According to r²SCAN, CoFeS2 [R3m, rhombohedral] has a V/N of 18.3 Å^3/atom. At the r²SCAN level, LaMnTl [P4/nmm, tetragonal] shows a V/N of 27.1 Å^3/atom. According to r²SCAN, Cu2S [Pn-3m, cubic] has a V/N of 19.7 Å^3/atom. Experimentally, Cu2S (P43212) has a volume of 15.02 Å³/atom (diffraction). According to PBE, BaSrO2 [P6_3/mmc, hexagonal] has a V/N of 19.5 Å^3/atom.